Compound; Symmetry; Case; Theory; Remark; E_vac − E_CBM [eV]; lab value
trigonal Cd3S2Se; P3m1, #156; (11-20) face, 8.5 Å slab; HSE; -; 4.02; -
trigonal PbSiGe2; P3m1, #156; (11-20) face, 4.2 Å slab; GGA-PBEsol; -; 4.48; -
orthorhombic SnGe2C3; Imm2, #44; (010) face, H-terminated 20.0 Å slab; r²SCAN; -; 2.54; -
monoclinic GeSi2N4; P21/m, #11; (010) face, 4.5 Å slab; GGA-PBEsol; -; 5.24; -
trigonal HfSSe; P3m1, #156; atomically thin sheet, thickness of 5 layers; DFT-LDA; doubtful; 5.37; -
trigonal WSSe; P-3m1, #164; atomically thin sheet, thickness of 4 layers; HSE06@PBE; -; 3.32; -
zinc-blende InSb; F-43m, #216; (110) face, 9.4 Å slab; TPSS; -; 3.76; electron affinity 4.59 eV (single crystal, (110) face, photoelectric threshold minus gap)
trigonal CaMg2Sb2; P-3m1, #164; (0001) face, 22.4 Å slab; GGA-PBEsol; -; 2.88; -
half-Heusler TiNiSi; -; (110) face, 3.9 Å slab; GGA-PBE; -; 3.73; -
HfSnO4; Cmmm; (010) surface, 13.7 Å film; GGA-PBEsol; -; 5.58; -
zinc-blende CdTe; F-43m; (110) surface, 4.7 Å film; revPBE+D3(BJ); -; 3.31; CdTe (zinc blende, F-43m): electron affinity 4.28 eV (300 K)
trigonal CdZnTe2; P3m1, #156; (11-20) face, 6.7 Å slab; HSE; -; 3.30; -
Ga2Al2P3As; R3m; (11-20) surface, 9.8 Å film; GGA-PBE; -; 4.43; -
Sr4CuCoN4; C2/m; (100) surface, 6.2 Å film; r²SCAN; -; 1.71; -
monoclinic Al2B2N3P; Cm, #8; (010) face, 4.0 Å slab; GGA-PBEsol; -; 4.47; -
orthorhombic TiSnO4; Cmmm, #65; (010) face, 10.1 Å slab; DFT-LDA; -; 5.91; -
matlockite (PbFCl); P4/nmm, #129; (100) face, 6.1 Å slab; DFT-LDA; -; 3.31; -
Sb2SeTe2; R-3m; sheet, 3 layers; PBE+D2; doubtful; 4.16; -
wurtzite GaN; P63mc, #186; (10-10) face, 11.2 Å slab; vdW-DF-cx; -; 4.39; electron affinity 4.06 eV ((10-10) face, scanning tunnelling spectroscopy in vacuum)
zinc-blende GaBi; -; (110) face, 9.0 Å slab; r2SCAN+rVV10; -; 3.96; -
CdZnS2; P3m1; (11-20) surface, 5.9 Å film; PBE0@PBE; -; 3.15; -
Sn; Ia-3; (110) surface, 8.4 Å film, hydrogen-capped; GGA-PBE; -; 4.46; -
cubic HfSiO4; F-43m, #216; (110) face, 8.7 Å slab; r²SCAN; -; 4.99; -
CuPt-ordered InAlP2; R3m; (11-20) surface, 6.1 Å film; GGA-PBE; -; 4.78; -
rhombohedral Y3AlN4; R-3m, #166; (11-20) face, 6.7 Å slab; GGA-PBE; -; 1.80; -
ZnWO4; P2/c; (001) surface, 10.0 Å film; GGA-PBE; -; 4.45; -
orthorhombic Si2CGe; Pmc21, #26; (110) face, 15.1 Å slab; PBE+D3; -; 4.22; -
rhombohedral CdCl2; R-3m, #166; atomically thin sheet, thickness of 2 layers; HSE06@PBE; -; 3.89; -
RbYS2; R-3m; (11-20) surface, 4.1 Å film; HSE06@PBE; -; 1.85; -
rhombohedral Li2TaNbO6; R-3, #148; (11-20) face, 7.7 Å slab; GGA-PBEsol; -; 4.18; -
orthorhombic In2GaP3; Imm2, #44; (010) face, 12.1 Å slab; WC; -; 3.95; -
LiBO2; I-42d; (110) surface, 6.0 Å film; GGA-PBE; -; 1.07; -